Calculated properties

crystal, space group, system, theory, remark, result, experiment
Hf4AsC2S, P-6m2, -, BEEF-vdW, -, "near-Fermi-level density of states (DOS, window half-width ≈ 0.2 eV) 0.335 states/eV per atom", -
AgIn2NiBiSb, C2, -, r2SCAN, -, "near-Fermi-level density of states (DOS, window half-width ≈ 0.2 eV) 0.460 states/eV per atom", -
MgPtPdGe, Pmmm, -, LDA, -, "near-Fermi-level density of states (DOS, window half-width ≈ 0.2 eV) 0.458 states/eV per atom; mean carrier speed at the Fermi energy 6.114 10⁵ m/s", -
AuCu3, Pmm2, at the lattice parameters of AuAg3, SCAN+rVV10, -, "near-Fermi-level density of states (DOS, window half-width ≈ 0.2 eV) 0.300 states/eV per atom; mean carrier speed at the Fermi energy 9.552 10⁵ m/s", -
L12 CrNi3, Pm-3m, -, WC, -, "near-Fermi-level density of states (DOS, window half-width ≈ 0.2 eV) 1.178 states/eV per atom; mean carrier speed at the Fermi energy 2.063 10⁵ m/s; spin polarisation of the electronic states near the Fermi level 77.02 %; maximum spin magnetic moment on a single atom 2.279 μ_B", -
Al2Sn2Se3S, Fmm2, uniaxial [010] strain of -3%, LDA, -, "near-Fermi-level density of states (DOS, window half-width ≈ 0.2 eV) 0.233 states/eV per atom; total energy per atom referenced to zero strain 2.909 meV/atom; applied uniaxial stress (σ > 0 for tension) -1.414 GPa", -
FeMnNi, I4mm, -, PBEsol, doubtful, "near-Fermi-level density of states (DOS, window half-width ≈ 0.2 eV) 1.217 states/eV per atom; mean carrier speed at the Fermi energy 2.622 10⁵ m/s; spin polarisation of the electronic states near the Fermi level -16.47 %; Voigt–Reuss–Hill shear modulus 129.1 GPa; Hill Young's modulus EH 323.8 GPa; C11 466.2 GPa", "FeMnNi (alloy, Fm-3m): shear modulus = 76.1 GPa (293 K)"
Cu2HgSnSe2Te2, Fmm2, "+1% uniaxial strain along [010], other dimensions held", r2SCAN+SOC, -, "near-Fermi-level density of states (DOS, window half-width ≈ 0.2 eV) 0.072 states/eV per atom", -
ErHBr2, P63/mmc, -, HSE06+D3(BJ), -, "near-Fermi-level density of states (DOS, window half-width ≈ 0.2 eV) 0.966 states/eV per atom; spin polarisation of the electronic states near the Fermi level -99.54 %; maximum spin magnetic moment on a single atom 2.929 μ_B", -
HfNb2C3, P-3m1, -, BEEF-vdW, -, "near-Fermi-level density of states (DOS, window half-width ≈ 0.2 eV) 0.305 states/eV per atom", -
Mo2TaNbC4, Pmmm, -, r2SCAN, -, "near-Fermi-level density of states (DOS, window half-width ≈ 0.2 eV) 0.468 states/eV per atom", -
TaVTi4Ga2, I4/mmm, -, HSE06, -, "near-Fermi-level density of states (DOS, window half-width ≈ 0.2 eV) 0.528 states/eV per atom; spin polarisation of the electronic states near the Fermi level -40.70 %; maximum spin magnetic moment on a single atom 2.554 μ_B", -
LaIr2Zn2B, P4/mmm, -, AM05, -, "near-Fermi-level density of states (DOS, window half-width ≈ 0.2 eV) 0.234 states/eV per atom", -
CaLa2Te3, P-3m1, -, r2SCAN, -, "near-Fermi-level density of states (DOS, window half-width ≈ 0.2 eV) 0.453 states/eV per atom", -
InPd, P6_3/mmc, at the lattice parameters of InCu, r2SCAN+rVV10, -, "near-Fermi-level density of states (DOS, window half-width ≈ 0.2 eV) 0.336 states/eV per atom; mean carrier speed at the Fermi energy 9.623 10⁵ m/s", -
V2CuCS2, P3m1, -, PBEsol, -, "near-Fermi-level density of states (DOS, window half-width ≈ 0.2 eV) 0.447 states/eV per atom; Voigt–Reuss–Hill shear modulus 82.20 GPa; Hill Young's modulus EH 213.4 GPa; C11 267.9 GPa; C12 96.89 GPa; C13 136.3 GPa", -
PdAlTe4, C2/m, "-2.4% biaxial strain parallel to (001), zero out-of-plane strain", HSE06, -, "near-Fermi-level density of states (DOS, window half-width ≈ 0.2 eV) 0.307 states/eV per atom", -
VMo, Cmmm, -, r2SCAN+D3(BJ)-ATM, -, "near-Fermi-level density of states (DOS, window half-width ≈ 0.2 eV) 0.856 states/eV per atom; mean carrier speed at the Fermi energy 5.252 10⁵ m/s; isotropically averaged Drude plasma energy 7.435 eV; direction-averaged ρλ 5.957 10⁻¹⁶ Ω m²", -
BaCuZnSn, R3m, -, TM, -, "near-Fermi-level density of states (DOS, window half-width ≈ 0.2 eV) 0.597 states/eV per atom; mean carrier speed at the Fermi energy 4.479 10⁵ m/s", -
VPbO2, R-3m, uniaxial [1-100] strain of +1%, MS-B86bl, -, "near-Fermi-level density of states (DOS, window half-width ≈ 0.2 eV) 0.523 states/eV per atom; mean carrier speed at the Fermi energy 3.170 10⁵ m/s; spin polarisation of the electronic states near the Fermi level 85.71 %; maximum spin magnetic moment on a single atom 1.740 μ_B", -
Zr2Mo, P-3m1, -, rev-vdW-DF2, -, "near-Fermi-level density of states (DOS, window half-width ≈ 0.2 eV) 1.231 states/eV per atom", -
VNi, P2_1/m, uniaxial [010] strain of +0.8%, r2SCAN+rVV10, -, "near-Fermi-level density of states (DOS, window half-width ≈ 0.2 eV) 1.160 states/eV per atom; mean carrier speed at the Fermi energy 2.585 10⁵ m/s; total energy per atom referenced to zero strain 0.778 meV/atom; applied uniaxial stress (σ > 0 for tension) 2.601 GPa", -
Cr2AlB, P6_3/mmc, uniaxial [11-20] strain of +0.8%, r2SCAN+rVV10, -, "near-Fermi-level density of states (DOS, window half-width ≈ 0.2 eV) 0.782 states/eV per atom; total energy per atom referenced to zero strain 0.490 meV/atom; applied uniaxial stress (σ > 0 for tension) 2.016 GPa", -
Ta3Ru, Pm-3n, -, TPSS, -, "near-Fermi-level density of states (DOS, window half-width ≈ 0.2 eV) 0.635 states/eV per atom", -
ε-Ni3N, -, "+2.4% biaxial strain parallel to (10-10), zero out-of-plane strain", BLYP, -, "near-Fermi-level density of states (DOS, window half-width ≈ 0.2 eV) 0.641 states/eV per atom", -
W, P6/mmm, -, HSE06, -, "near-Fermi-level density of states (DOS, window half-width ≈ 0.2 eV) 1.179 states/eV per atom; mean carrier speed at the Fermi energy 3.462 10⁵ m/s", -
VTaCSe2, P3m1, -, r2SCAN+D3(BJ), -, "near-Fermi-level density of states (DOS, window half-width ≈ 0.2 eV) 0.220 states/eV per atom", -
ErCoZn, Imma, -, HSE06, -, "near-Fermi-level density of states (DOS, window half-width ≈ 0.2 eV) 0.357 states/eV per atom; spin polarisation of the electronic states near the Fermi level 35.22 %; maximum spin magnetic moment on a single atom 2.965 μ_B", -
Mo2CoP, Amm2, -, vdW-DF-cx, -, "near-Fermi-level density of states (DOS, window half-width ≈ 0.2 eV) 0.328 states/eV per atom; mean carrier speed at the Fermi energy 2.473 10⁵ m/s", -
Y2TeS, R3m, -, LDA, "doubtful: the average over energy may be far from the value at the Fermi level itself, and can even change the other way", "near-Fermi-level density of states (DOS, window half-width ≈ 0.2 eV) 0.191 states/eV per atom", -
ZrRu3Si2, P6/mmm, -, LDA (VWN), -, "near-Fermi-level density of states (DOS, window half-width ≈ 0.2 eV) 0.734 states/eV per atom", -
LaZnAl, Imma, -, SCAN+rVV10, -, "near-Fermi-level density of states (DOS, window half-width ≈ 0.2 eV) 0.565 states/eV per atom", -